Calculated properties

compound, space group, method, calculated electronic band gap [eV], observed
rock-salt muriate of potash, Fm3̄m, PBEsol, 5.1, band gap 8.5 eV